According to HSE06+D3, C₆H₈N₂O₂ (P2₁/c) has a theoretical direct band gap of 3.353 eV.

At the DD-RSH-CAM level, C₅N₄ (R3c) shows a theoretical direct band gap of 10.33 eV.

At the SCAN0 level, BiAlCa₂O₆ (Fm3̄m) shows a theoretical direct band gap of 3.502 eV.

At the HSE06 level, Pb₂CN₂Cl₂ (C2/m) shows a theoretical direct band gap of 3.280 eV and a direction-averaged hole mass mh (harmonic mean) of 0.569 mₑ.

According to r²SCAN50, Zn₃Mg₃S₄Se₂ (P3m1) (+1% uniaxial deformation along [11̄00]) has a theoretical direct band gap of 5.672 eV.

According to HSE06+D3, CBrN (Pmmn) has a theoretical direct band gap of 6.519 eV.

At the B3PW91 level, Pb2Hg2ZnTe5 (I-4m2) (on the lattice of Cd2Hg2ZnTe5) shows a theoretical direct band gap of 1.506 eV.

According to HSE06+D3, C8H2I4O4 (C2/m) (at 4.5 GPa) has a theoretical direct band gap of 2.656 eV and a direction-averaged hole mass mh (harmonic mean) of 0.653 mₑ.

At the PBE0-1/3 level, Na2Mo2O7 (P-1) shows a theoretical direct band gap of 6.449 eV, a VRH shear modulus G of 12.72 GPa, a Hill-averaged Young's modulus of 34.79 GPa, a VRH Poisson's ratio of 0.367, a polycrystalline longitudinal elastic wave velocity vl of 4.048 km s⁻¹ and an aggregate shear-wave velocity VS of 1.855 km s⁻¹.

At the HSE06 level, AgRaSF (P4/nmm) (+1.5% uniaxial deformation along [001]) shows a theoretical direct band gap of 2.256 eV, a direction-averaged hole mass mh (harmonic mean) of 0.806 mₑ, an E_strain of 0.605 meV per atom and a uniaxial stress (tension positive) of 0.640 GPa.

According to HSE06, ordered Mg₀.₆Zn₀.₄S₀.₄Te₀.₆ (Imm2) has a theoretical direct band gap of 2.386 eV.

According to CAM-B3LYP, BS (boron monosulfide) (Fmm2) has a theoretical direct band gap of 7.543 eV.

At the HSE06 level, MgNa₂IBr₃ (Immm) (P = 1.5 GPa) shows a theoretical direct band gap of 4.684 eV and a median optical transition energy E_med of 9.021 eV.

At the HSE06+D3 level, Li₂TeI₆ (R3̄) shows a theoretical direct band gap of 2.729 eV, a direction-averaged hole mass mh (harmonic mean) of 1.419 mₑ, a VRH shear modulus G of 5.81 GPa, a Hill-averaged Young's modulus of 14.47 GPa, a C11 of 30.07 GPa and a C12 of 7.61 GPa.

According to HSE06, ordered Cd₀.₄Zn₀.₆S₀.₈Te₀.₂ (R3m) has a theoretical direct band gap of 0.475 eV and a median optical transition energy E_med of 6.208 eV.

At the HSE06 level, Ba₄SbI₅ (Immm) shows a theoretical direct band gap of 2.032 eV.

At the rev-vdW-DF2 level, rhombohedral indium monoselenide (biaxially strained by +2.4% in the (101̄0) plane) shows a theoretical direct band gap of 0.181 eV. Experiment gives unstrained InSe (rhombohedral, R3m) a smallest direct gap of 1.35 eV.

According to LDA, 2H beta-CuCNS has a theoretical direct band gap of 2.000 eV. As measured, CuCNS (rhombohedral beta-CuCNS, R3m) has a smallest direct gap of 3.84 eV (film, UV-vis absorption).

According to rev-vdW-DF2, SbAlBr₆ (C2/m) has a theoretical direct band gap of 2.531 eV.

At the GW (G0W0 from r²SCAN) level, a sheet of PbFI shows a theoretical direct band gap of 4.452 eV.

At the M06-SX level, chalcopyrite CdGeP2 (I-42d) (+4.5% biaxial strain in the (001) plane, other dimensions held) shows a theoretical direct band gap of 1.116 eV. Experimentally, unstrained CdGeP2 (chalcopyrite, I-42d) has a band gap of 1.8 eV (298 K).

According to MN12-SX, ordered NaLiSe₀.₅Te₀.₅ (P4mm) has a theoretical direct band gap of 3.089 eV.

According to rev-vdW-DF2, IF₅ (iodine pentafluoride) (Cmc2₁) has a theoretical direct band gap of 4.306 eV.

According to HSE06, Ga2AlN3 (P3m1) (+1% biaxial strain in the (0001) plane) has a theoretical direct band gap of 3.748 eV, an E_strain of 3.180 meV per atom and an average of the two in-plane principal stresses (tension taken as positive) of 4.541 GPa. As measured, Ga2AlN3 (alloy, P63mc) has a band gap of 4.09 eV (film, photoluminescence peak).